{"formula": "cubic ScCo3C", "sg": "Pm-3m", "xc": "r²SCAN", "maximum magnetic moment on an individual atom [Bohr magnetons]": 1.24, "J_s [T]": 0.66, "spin polarization ratio at the Fermi energy (absolute value) [%]": 28, "energy of the lowest non-ferromagnetic order relative to the ferromagnetic state [meV per magnetic atom]": 20}
{"formula": "cubic Y12Ni6In", "sg": "Im-3", "xc": "r²SCAN", "maximum magnetic moment on an individual atom [Bohr magnetons]": 0.09, "J_s [T]": 0.05, "spin polarization ratio at the Fermi energy (absolute value) [%]": 6, "energy of the lowest non-ferromagnetic order relative to the ferromagnetic state [meV per magnetic atom]": 5.7}
{"formula": "tetragonal Sr2MnNiSi2", "sg": "P4/nmm", "xc": "r²SCAN", "maximum magnetic moment on an individual atom [Bohr magnetons]": 3.78, "J_s [T]": 0.00, "spin polarization ratio at the Fermi energy (absolute value) [%]": 0.0, "energy of the lowest non-ferromagnetic order relative to the ferromagnetic state [meV per magnetic atom]": -286}
{"formula": "FeMo2O7", "sg": "P21/c", "xc": "r2SCAN+U", "maximum magnetic moment on an individual atom [Bohr magnetons]": 3.49, "J_s [T]": 0.00, "energy of the lowest non-ferromagnetic order relative to the ferromagnetic state [meV per magnetic atom]": -2}
{"formula": "cubic Fe2Sc3B3O12", "sg": "Ia-3d", "xc": "r2SCAN+U", "maximum magnetic moment on an individual atom [Bohr magnetons]": 3.99, "J_s [T]": 0.00, "energy of the lowest non-ferromagnetic order relative to the ferromagnetic state [meV per magnetic atom]": -11}
{"formula": "V3Mo2O12", "sg": "P-1", "xc": "r²SCAN", "maximum magnetic moment on an individual atom [Bohr magnetons]": 1.52, "J_s [T]": 0.00, "energy of the lowest non-ferromagnetic order relative to the ferromagnetic state [meV per magnetic atom]": -8}
{"formula": "cubic YMoF6", "sg": "Fm-3m", "xc": "r2SCAN+U", "maximum magnetic moment on an individual atom [Bohr magnetons]": 1.76, "J_s [T]": 0.00, "energy of the lowest non-ferromagnetic order relative to the ferromagnetic state [meV per magnetic atom]": -1}
{"formula": "yavapaiite-type BaMo(PO4)2", "xc": "r²SCAN", "maximum magnetic moment on an individual atom [Bohr magnetons]": 1.06, "J_s [T]": 0.00, "energy of the lowest non-ferromagnetic order relative to the ferromagnetic state [meV per magnetic atom]": -5, "lab value": "ordered moment = 1.42 μB (monoclinic yavapaiite-type, for Mo, 1.5 K, neutron powder diffraction)"}